Calculated properties

r2SCAN meta-GGA run on O₁₆SeSr₂TeV₄ in C2/m, pressure: 3 GPa finished: a-axis length = 16.15 Å, cell parameter along the b axis = 5.712 Å, lattice constant c = 8.178 Å, density = 4.121 g/cm3, ⟨dNN⟩ = 1.800 Å, shortest O–neighbor distance in the first coordination shell = 1.650 Å
r2SCAN meta-GGA run on Hg₄S₃Te₃Zn₂ in P3m1, pressure: 3 GPa finished: a-axis length = 4.237 Å, lattice constant c = 20.78 Å, density = 7.259 g/cm3, ⟨dNN⟩ = 2.482 Å
r2SCAN+rVV10 run on HfPtS₈Sn₂ in P3m1, +2.4% isotropic strain within the (0001) plane finished: a-axis length = 3.707 Å, lattice constant c = 22.74 Å, density = 5.323 g/cm3, ⟨dNN⟩ = 2.538 Å, shortest Sn–neighbor distance in the first coordination shell = 2.583 Å, distance from tin to the furthest atom in its first coordination sphere = 2.585 Å
r2SCAN meta-GGA run on Al₂AsGa₄N₃P₂ in R3 finished: a-axis length = 6.072 Å, lattice constant c = 17.61 Å, density = 4.535 g/cm3, ⟨dNN⟩ = 2.074 Å, shortest Al–neighbor distance in the first coordination shell = 2.033 Å, distance from aluminum to the furthest atom in its first coordination sphere = 2.048 Å
r2SCAN meta-GGA run on Al₂As₅In₄N in P3m1, pressure: 1.5 GPa finished: a-axis length = 4.056 Å, lattice constant c = 19.97 Å, density = 5.263 g/cm3, ⟨dNN⟩ = 2.394 Å, shortest Al–neighbor distance in the first coordination shell = 1.855 Å, distance from aluminum to the furthest atom in its first coordination sphere = 2.465 Å
r2SCAN+D3(BJ) run on C₁₄H₄S₁₂ in P1̄ finished: a-axis length = 6.159 Å, cell parameter along the b axis = 6.386 Å, lattice constant c = 12.19 Å, density = 2.034 g/cm3, ⟨dNN⟩ = 1.437 Å, shortest C–neighbor distance in the first coordination shell = 1.083 Å
r2SCAN meta-GGA run on Ruddlesden–Popper O₇Sr₃V₂ finished: a-axis length = 3.851 Å, lattice constant c = 20.15 Å, density = 5.299 g/cm3, ⟨dNN⟩ = 2.090 Å, shortest Sr–neighbor distance in the first coordination shell = 2.502 Å, distance from strontium to the furthest atom in its first coordination sphere = 2.728 Å [observed: a = 3.839, c = 20.262 Å (single crystal, single-crystal diffraction)]
r2SCAN meta-GGA run on F₅In₂Pd in P4/mmm finished: a-axis length = 5.939 Å, lattice constant c = 4.236 Å, density = 4.791 g/cm3, ⟨dNN⟩ = 2.234 Å, shortest F–neighbor distance in the first coordination shell = 1.962 Å, distance from fluorine to the furthest atom in its first coordination sphere = 2.118 Å
r2SCAN meta-GGA run on MgO₂Zn in C2/m, +1.5% isotropic strain within the (001) plane finished: a-axis length = 19.94 Å, cell parameter along the b axis = 3.043 Å, lattice constant c = 5.137 Å, density = 5.203 g/cm3, ⟨dNN⟩ = 2.108 Å, shortest Zn–neighbor distance in the first coordination shell = 2.117 Å
r2SCAN meta-GGA run on CuO₈P₂Sr₂ in C2/m finished: a-axis length = 11.54 Å, cell parameter along the b axis = 5.081 Å, lattice constant c = 6.580 Å, density = 3.848 g/cm3, ⟨dNN⟩ = 1.710 Å, cell angle beta (conventional cell) = 106.5 degrees [observed: a = 11.496, b = 5.069, c = 6.566 Å (monoclinic, powder X-ray diffraction, on the paper's own axes)]
HSE06 hybrid DFT run on Cd₄Hg₂S₃Se₃ in P3m1 finished: a-axis length = 4.266 Å, lattice constant c = 20.89 Å, density = 5.974 g/cm3, ⟨dNN⟩ = 2.588 Å, shortest Se–neighbor distance in the first coordination shell = 2.635 Å, distance from selenium to the furthest atom in its first coordination sphere = 2.674 Å
r2SCAN meta-GGA run on Al₅CoCu₂Ni₂ in P4mm finished: a-axis length = 2.914 Å, lattice constant c = 14.30 Å, density = 5.998 g/cm3, ⟨dNN⟩ = 2.489 Å
HSE06+D3 run on C₉H₁₁ClN₂O in P1̄ finished: a-axis length = 7.196 Å, cell parameter along the b axis = 8.846 Å, lattice constant c = 8.901 Å, density = 1.374 g/cm3, ⟨dNN⟩ = 1.128 Å, shortest O–neighbor distance in the first coordination shell = 0.978 Å [observed: a = 7.275, b = 8.882, c = 9.323 Å (single crystal, 293 K, single-crystal X-ray diffraction, on the paper's own axes)]
DFT (PBEsol) run on CuIrO₆Sr₃ in C2/c finished: a-axis length = 9.333 Å, cell parameter along the b axis = 9.604 Å, lattice constant c = 6.662 Å, density = 6.837 g/cm3, ⟨dNN⟩ = 2.133 Å, cell angle beta (conventional cell) = 91.11 degrees [observed: a = 9.298, b = 9.714, c = 6.71 Å (single crystal, single-crystal X-ray diffraction, on the paper's own axes)]
DFT (PBEsol) run on Br₂Cl₂Li₂Mg in Cmmm finished: a-axis length = 7.324 Å, cell parameter along the b axis = 10.77 Å, lattice constant c = 3.703 Å, density = 3.057 g/cm3, ⟨dNN⟩ = 2.570 Å
r2SCAN meta-GGA run on AgAu₈ in I4/mmm finished: a-axis length = 8.759 Å, lattice constant c = 4.113 Å, density = 17.72 g/cm3, ⟨dNN⟩ = 2.909 Å
r2SCAN meta-GGA run on Nb3W2Mo3 in Immm finished: a-axis length = 3.202 Å, cell parameter along the b axis = 4.515 Å, lattice constant c = 18.24 Å, density = 11.77 g/cm3, ⟨dNN⟩ = 2.735 Å
DFT (PBEsol) run on Al₃Pu in R3̄m, under uniaxial strain of +1.2% in the [112̄0] direction (remark: not the ground state) finished: a-axis length = 6.054 Å, lattice constant c = 21.20 Å, density = 7.159 g/cm3, ⟨dNN⟩ = 2.886 Å, shortest Pu–neighbor distance in the first coordination shell = 2.959 Å, distance from plutonium to the furthest atom in its first coordination sphere = 3.066 Å [observed: unstrained Al3Pu (hexagonal, P63/mmc): density = 6.894 g/cm³ (form stable below 1188 K, X-ray density)]
r2SCAN meta-GGA run on Fe₇Mn₃ in P3m1 finished: a-axis length = 2.444 Å, lattice constant c = 19.39 Å, density = 9.202 g/cm3, ⟨dNN⟩ = 2.388 Å, shortest Mn–neighbor distance in the first coordination shell = 2.394 Å, distance from manganese to the furthest atom in its first coordination sphere = 2.458 Å
DFT (PBEsol) run on Co3Ni4 in I4/mmm, at 4 GPa finished: a-axis length = 2.424 Å, lattice constant c = 24.25 Å, density = 9.590 g/cm3, ⟨dNN⟩ = 2.424 Å, shortest Ni–neighbor distance in the first coordination shell = 2.424 Å, distance from nickel to the furthest atom in its first coordination sphere = 2.458 Å
r2SCAN meta-GGA run on InPt₂ in P6₃/mmc, +2% isotropic strain within the (0001) plane finished: a-axis length = 4.639 Å, lattice constant c = 5.594 Å, density = 16.09 g/cm3, ⟨dNN⟩ = 2.718 Å, shortest Pt–neighbor distance in the first coordination shell = 2.678 Å, distance from platinum to the furthest atom in its first coordination sphere = 3.021 Å
r2SCAN meta-GGA run on Zr5Ni2Pt in P-4m2 finished: a-axis length = 5.262 Å, lattice constant c = 5.257 Å, density = 8.767 g/cm3, ⟨dNN⟩ = 2.677 Å
r2SCAN meta-GGA run on AgNi₄Se₈ in F4̄3m finished: a-axis length = 10.18 Å, density = 6.145 g/cm3, ⟨dNN⟩ = 2.406 Å, shortest Ag–neighbor distance in the first coordination shell = 2.502 Å, distance from silver to the furthest atom in its first coordination sphere = 2.502 Å
r2SCAN meta-GGA run on Al₇NiRh₂Ru₄ in C2/m, pressure: 12 GPa finished: a-axis length = 12.35 Å, cell parameter along the b axis = 4.120 Å, lattice constant c = 8.736 Å, density = 8.232 g/cm3, ⟨dNN⟩ = 2.496 Å, shortest Ru–neighbor distance in the first coordination shell = 2.486 Å